First-principles data

Calculations on ordered MgS0.5Se0.5 (#115) (biaxial ε_∥ = +0.5%, (100) plane) with rSCAN yield a calculated E_g (direct) of 3.377 eV.

With RS-DDH, we obtain for PbHgCl6 (#148) (lattice fixed to that of HgSnCl6) a calculated E_g (direct) of 2.027 eV.

Calculations on YTeH (#187) (uniaxial strain ε = -1.2% along [0001]) with MS-PBEl yield a calculated E_g (direct) of 1.782 eV.

Calculations on BiMg4AsN6 (#8) with B3LYP yield a calculated E_g (direct) of 2.829 eV.

Calculations on ordered Mg0.125Cd0.875S (#156) with PBEsol+D3 yield a calculated E_g (direct) of 1.256 eV.

Calculations on ordered Mg0.2Cd0.8O (#82) (uniaxial strain ε = -2.25% along [001]) with DFT-HSE06 yield a calculated E_g (direct) of 1.626 eV, an E(ε) − E(0) of 0.799 meV per atom and a tension-positive uniaxial stress of -0.702 GPa.

Calculations on MoV2O8 (#35) (uniaxial strain ε = -1% along [100]) with DFT-HSE06 yield a calculated E_g (direct) of 2.719 eV.

Calculations on TaAu3Se2Te2 (#35) (lattice fixed to that of Ag3TaSe2Te2) with DFT-PBEsol yield a calculated E_g (direct) of 1.127 eV.

With HISS+SOC, we obtain for GaAlMg3Se6 (#160) a calculated E_g (direct) of 0.717 eV.

With DFT-HSE06, we obtain for MgPb3S2Se2 (#160) a calculated E_g (direct) of 0.928 eV.

Calculations on Ga2Se2S (#8) (-4.5% (100) biaxial strain, out-of-plane dimension fixed) with rVV10 yield a calculated E_g (direct) of 0.843 eV.

With DFT-HSE06, we obtain for Co2SbAsS2 (#4) (ε = +3% along [001], all other strain components zero) a calculated E_g (direct) of 1.778 eV, an E(ε) − E(0) of 12.23 meV per atom and a tension-positive uniaxial stress of 8.178 GPa.

Calculations on Rb2SCl6 (#225) with DFT (LDA) yield a calculated E_g (direct) of 2.165 eV.

Calculations on AgAlS2 (Pna21) (at 2 GPa) with DFT-HSE06 yield a calculated E_g (direct) of 3.347 eV. When AgAlS2 (I-42d) at ambient pressure is measured, the band gap is 3.13 eV (single crystal, room-temperature gap).

Calculations on As2O3 (#62) with MN15 yield a calculated E_g (direct) of 5.237 eV. As measured, As2O3 (monoclinic, P21/c) has a band gap of 4.0 eV.

Calculations on Ge3Se4O2 (#1) (biaxial ε_∥ = +1.2%, (010) plane) with AM05 yield a calculated E_g (direct) of 1.437 eV.